Compound  Symmetry  Case  Method  Remark  Result  measured
tungsten boride (WB)  P2_1/m  -  GGA-PBEsol  -  volume 10.3 Å³/atom  WB (I41/amd): volume = 10.27 Å³/atom (diffraction)
Ta2Pd intermetallic  I4/mmm  -  HSE  -  minimum optical phonon frequency ω_min at the Γ point (imaginary modes negative) 92.12 cm⁻¹  -
FrRb2Ag3Bi2 intermetallic  R-3m  -  MS0  doubtful  electron effective mass m* 0.18 m_e  -
VN2S6  R3  (0001)-plane biaxial strain: +2.25%  LDA  doubtful: the cells may differ in a second way, such as a distortion that only some of them made, so their differences needn't come from the stated change  mean density of states in a window of roughly ±0.2 eV centred on EF 0.393 states/eV per atom; E(ε) − E(0) 5.432 meV per atom; average in-plane normal stress (+ tensile, − compressive) 2.053 GPa  -
CoPt2Cu intermetallic  Pmmm  -  LDA  -  heat of formation -0.08 eV/atom  -
iron silicide (FeSi)  Pm-3m  (110)-plane biaxial strain: -1%  HSE  without LO-TO splitting  highest optical phonon frequency at Γ 360 cm⁻¹  unstrained FeSi (cubic B20, P213): highest zone-centre phonon = 436 cm⁻¹ (Raman scattering)
aluminum gallium nitride (AlGaN2)  Cmmm  -  RPA@r2SCAN  -  heat of formation -1.07 eV/atom  -
ScTaGa  P4/nmm  -  SevenNet-l3i5 (machine-learned potential)  -  heat of formation -0.28 eV/atom  -
vanadium molybdenum oxide (V2MoO8)  Cmm2  ε_[100] = +2%, uniaxial  DD-r2SCANH  -  theoretical direct band gap 2.969 eV  -
silver antimonide (Ag3Sb)  Pmmn  -  r²SCAN  -  lattice constant a 4.885 Å; b lattice parameter 5.989 Å; c-axis lattice parameter 5.323 Å; mass per unit volume 9.498 g/cc; average distance from each atom to its closest neighbor 2.954 Å; shortest Ag–X distance (X in the first shell) 2.939 Å  a = 4.85, b = 5.99, c = 5.24 Å (diffraction, on the paper's own axes); Ag3Sb (dyscrasite): density = 9.74 g/cm³ (natural mineral)
Ta4Pd5Au intermetallic  Cmmm  -  HSE12  -  theoretical band gap 0.00 eV  -
vanadium thallium fluoride (VTl2F4)  I4/mmm  (001)-plane biaxial strain: +2.4%  PET-OMat-S (machine-learned potential)  -  E(ε) − E(0) 5.516 meV per atom; average in-plane normal stress (+ tensile, − compressive) 1.910 GPa  -
RuNi2Ga3 intermetallic  P4/mmm  -  GGA-PBEsol  -  volume 12.4 Å³/atom  -
CuAgAl2Br8  C2  -  r²SCAN  -  mass per unit volume 3.785 g/cc; average distance from each atom to its closest neighbor 2.361 Å; lattice constant a 8.405 Å; b lattice parameter 10.63 Å; c-axis lattice parameter 8.487 Å; lattice parameter β (conventional cell) 90.11 deg  -
WRhPt intermetallic  Imm2  -  PET-OMAD-S (machine-learned potential)  without LO-TO splitting  highest optical phonon frequency at Γ 217 cm⁻¹  -
zinc cadmium selenide (ZnCd2Se3)  Cc  -  r²SCAN  doubtful  average electronic part of the relative permittivity 6.553; n∞ (orientational average) 2.560  -
MgCuZn2  Cmmm  on the lattice of MgAgZn2  GGA-PBEsol  -  theoretical band gap 0.00 eV  -
Hg3SSe2  P3m1  ε_[11-20] = -1.6%, uniaxial  r²SCAN  -  E(ε) − E(0) 0.783 meV per atom; σ (uniaxial, tension positive) -0.583 GPa  -
Ga2PSb  P3m1  ε_[1-100] = +1%, uniaxial  r²SCAN  -  lattice constant a 4.110 Å; c-axis lattice parameter 6.754 Å; mass per unit volume 4.944 g/cc; average distance from each atom to its closest neighbor 2.445 Å; shortest P–X distance (X in the first shell) 2.371 Å; maximum first-shell P–neighbour separation r_max 2.480 Å  -
RbAsCl2F2  C2  -  GGA-PBEsol  doubtful: the cell and its end members may not have kept one structure  ΔE_mix vs. C2 RbAsF4 and C2 RbAsCl4 2.524 meV per atom  -
SrH4O2BrCl  Cm  -  LDA  -  volume 16.0 Å³/atom  -
sodium lead cadmium chloride (Na2PbCdCl6)  R3  -  r²SCAN  without LO-TO splitting  highest optical phonon frequency at Γ 247 cm⁻¹  -
TiAu4 intermetallic  I4/m  (110)-plane biaxial strain: +2.4%  r²SCAN  doubtful: the average over energy may be far from the value at the Fermi level itself, and can even change the other way  mean density of states in a window of roughly ±0.2 eV centred on EF 0.643 states/eV per atom  -
chalcopyrite CuBS2  -  ε_[110] = +1%, uniaxial  r²SCAN  -  volume 14.1 Å³/atom  -